First-principles data

Calculations on Au_Cd in CdZnS₂ [P4̄m2] (sublattice concentration 1/8) with GGA-PBE yield a computed maximum gap around the Fermi energy of 0.904 eV and a computed E_LUMO − E_HOMO of 0.000 eV.
With GGA-PBE, we obtain for a free-standing 2D crystal of FeI₂ [P3̄m1] (thickness of 3 layers) (remark: not the ground state) a magnetic moment of 1.33 μB per atom.
With rev-vdW-DF2, we obtain for LaNbO₄(001) surface [I4₁/a] (11.7 Å thick film) a computed minimum direct band gap of 3.935 eV. Measurements on LaNbO4 (C2/c) find an optical gap of 4.35 eV (from a fit that allows for excitons, at an unstated temperature, by diffuse reflectance, on a powder).
With GGA-PBE, we obtain for Fe₃Co(010) surface [Cmmm] (8.1 Å thick film) a density of electronic states g(E) within roughly 0.2 eV on either side of the Fermi level of 0.882 states/eV per atom, a spin polarisation near the Fermi level of -49.01 % and a highest spin magnetic moment among all atomic sites of 2.755 Bohr magnetons.
Calculations on P_Se (5-fold site) in ThMnSe₃ [Cmcm] (16.7% P-doped) with GGA-PBEsol (remark: not the ground state) yield a lattice constant a of 3.925 Å, a cell parameter along the b axis of 11.16 Å, a unit-cell parameter c of 9.404 Å, a mean distance between the dopant and its 5 nearest neighbours of 2.712 Å and a volumetric strain based on volume per atom of -9.382 %.
Calculations on a sheet of WMoTe4 [C2/m] (2 layers) with PBE0@PBE yield a valence band maximum below the vacuum level of 5.20 eV.
With DFT-LDA, we obtain for neutral Co_Pd in Co₃PdSi₄ [R3] (vs. pure elements, 32 atoms/cell) (remark: doubtful: it includes the strain energy of another functional's geometry) a formation energy of -0.99 eV.
With GGA-PBE, we obtain for LiTiO₂ [P4/mmm] an E_f of -2.63 eV atom⁻¹.
With GGA-PBE, we obtain for a free-standing 2D crystal of Si₇C (remark: doubtful: the gap is so narrow that the bands may be crossed or inverted) a computed band gap of 0.06 eV.
Calculations on Cl_Se in Mg₄SeTe₃ [P4̄m2] (sublattice concentration 1/4) with PET-OMat-S (machine-learned potential) yield a substitution energy E_sub of 0.31 eV.
Calculations on N_O in Ba₂ZrSnO₆ [Fm3̄m] (sublattice concentration 1/24) with RPBE yield a net magnetic moment of the simulation cell (spin only) of 1 Bohr magnetons and a highest spin magnetic moment among all atomic sites of 0.748 Bohr magnetons.
Calculations on FeNiB₂ [Pmn2₁] with GGA-PBE (remark: doubtful) yield a density of electronic states g(E) within roughly 0.2 eV on either side of the Fermi level of 0.267 states/eV per atom.
With r²SCAN, we obtain for a neutral O vacancy in ZnCd3O4 [P-43m] (32-atom cell, from the pure elements) a formation energy of 2.62 eV.
Calculations on AlCu(112̄0) surface [R3̄m] (6.9 Å thick film) with GGA-PBEsol yield a density of electronic states g(E) within roughly 0.2 eV on either side of the Fermi level of 0.351 states/eV per atom.
Calculations on fcc Ag with GGA-PBEsol yield a mean atomic volume of 16.6 A^3/atom. In experiments on it, the volume is 17.05 Å³/atom (293 K, diffraction).
With GGA-PBE, we obtain for SiGe₃N₄O₂ [P1] a calculated density of 4.046 g/cc, a mean NN distance of 1.747 Å, a lattice constant a of 5.106 Å, a cell parameter along the b axis of 5.477 Å, a unit-cell parameter c of 5.481 Å and a mean separation ⟨d⟩ between germanium and its 4 closest neighbors of 1.830 Å.